formula	space group	system	functional	remark	result	expt.
BaLa2TiO6	C2/m	-	r2SCAN	-	hole effective mass mh* harmonically averaged over directions 1.779 m₀	-
MgZn3Si2O8	Cm, No. 8	-	rigid-ion Morse (force field)	doubtful: the cell and its end members may not have kept one structure	formation energy referenced to the Cmc21 phases of Mg2SiO4 and Zn2SiO4 5.644 meV/atom	-
Mo3Cu	P2/m	-	HSE12s	-	density of states N(E) averaged over approximately EF ± 0.2 eV 0.540 states/eV per atom; mean Fermi velocity ⟨vF⟩ 4.882 10⁵ m/s	-
Ag2La2ON3	Pm, No. 6	-	SevenNet-l3i5 (machine-learned potential)	-	Voigt–Reuss–Hill shear modulus 22.35 GPa; E_VRH 61.38 GPa; Poisson's ratio from the Hill-averaged bulk and shear moduli 0.373; vL (polycrystal) 3.871 km s⁻¹; S-wave velocity of the polycrystalline material 1.742 km s⁻¹; ΘD (elastic) 234.4 K	-
KBC	P-6m2, No. 187	-	MN15-L	-	hole effective mass mh* harmonically averaged over directions 0.450 m₀	-
GeSn9	R3m, No. 160	+3% isotropic strain within the (0001) plane	r2SCAN	-	cell volume per atom 35.6 A^3/atom	-
Hf2Pt2ZnHg	C2/m	+0.8% biaxial strain in the (001) plane	r2SCAN	-	lowest optical phonon frequency at Γ (imaginary shown as negative) 51.28 cm⁻¹	-
RbInMo2O8	P-3m1	-	r2SCAN	-	cell volume per atom 18.8 A^3/atom	volume 18.62 Å³/atom (diffraction)
In4SiGe3O14	P1, No. 1	-	PBEsol	-	cell volume per atom 12.6 A^3/atom	-
LaZnAs	P3m1	-	PBEsol	-	calculated density 7.016 g/cc; ⟨dNN⟩ 2.672 Å; unit-cell parameter a 4.233 Å; unit cell dimension c 4.258 Å; mean distance d_avg of the 3 nearest atoms from the Zn site 2.481 Å	-
MoTa2W3	Cmm2, No. 35	-	r2SCAN+SOC	-	ΔEf -0.04 eV atom⁻¹	-
B4PAsSb2	Amm2, No. 38	-0.75% isotropic strain within the (010) plane	PET-MAD-S 1.6+D3(BJ) (machine-learned potential)	-	cell volume per atom 14.8 A^3/atom	-
VGaO2	R-3m, No. 166	-	r2SCAN	doubtful: the cells may be in different spin or electronic states, so their differences needn't come from the stated change	ΔEf -1.88 eV atom⁻¹	-
cubic CdSe	F-43m, No. 216	(110) biaxial strain, ε∥ = +2.4%, ε⊥ = 0	PET-OMAD-S (machine-learned potential)	-	elastic strain energy 11.16 meV/atom; average in-plane normal stress (+ tensile, − compressive) 2.513 GPa	-
In4AlN5	I-4m2, No. 119	-	GFN1-xTB (tight binding)	without LO-TO splitting	highest phonon wavenumber at q = 0 (without LO–TO splitting) 459 cm⁻¹	-
PdSiS3	C2/m, No. 12	-	rVV10	-	bulk elastic modulus 30 GPa	-